Computed values

MACE-MPA-0 (machine-learned potential) predicts that Cu₂MnSiS₃Se (#8) (same cell size and shape as Cu₂CdSiS₃Se) has a B0 of 54 GPa.
r2SCAN+D3(BJ) gives TiPt₄S₄Se₆ (#156) (+2.25% shear deformation between [1-100] and [0001]) a density of states within about 0.4 eV of the Fermi energy of 0.185 states/eV per atom, a strain energy of 0.612 meV per atom and a shear stress τ of 0.410 GPa.
hybrid DFT (HSE06) predicts that Zr₂V₃Mo₂ (#166) (remark: doubtful: this method may have relaxed the cell to another structure than the given one) has a density of states within about 0.2 eV of the Fermi energy of 0.961 states/eV per atom.
WC gives Ti₅Ru₃ (#229) a magnetic moment of 0.00 μB/atom.
HISS predicts that C₅H₁₀N₁₀S₂ (#2) (remark: doubtful) has a hole effective mass mh* harmonically averaged over directions of 8.018 m0.
DFT-PBEsol gives Sc4AsTeSe3 (P1) (P1 order) a density of states within about 0.4 eV of the Fermi energy of 0.315 states/eV per atom and a total-energy difference E − E(ordered Cm) of -5.845 meV per atom.
SevenNet-0 (machine-learned potential) gives VCo₂Pt (#123) a B0 of 236 GPa.
hybrid DFT (HSE06) gives famatinite-type In₃GaAs₄ (#121) a calculated minimum direct band gap of 0.549 eV. Measurements on In3GaAs4 (alloy, F-43m) find a band gap of 0.57 eV (13 K, photoluminescence).